When delafossite PdCoO$_{2}$ is calculated with r2SCAN, the N(E) within ~0.4 eV of E$_{F}$ is 0.182 states/eV per atom. We ran PBE on the (010) surface of W2Mo (Fmmm) (11.3 Å film) and found that its WF is 4.67 eV. We ran PET-MAD-S 1.6 (machine-learned potential) on rh-indium oxide and found that its V/N is 12.7 Å^3/atom. Experiment gives In2O3 (R-3c) a volume of 12.61 Å³/atom (diffraction). When tetragonal indium monotelluride(100) surface (d$_{slab}$ = 8.6 Å) is calculated with PBE, the average nearest-neighbor distance is 2.994 Å, the slab thickness between the outermost nuclei is 7.451 Å and the minimum distance between any two atoms is 2.819 Å.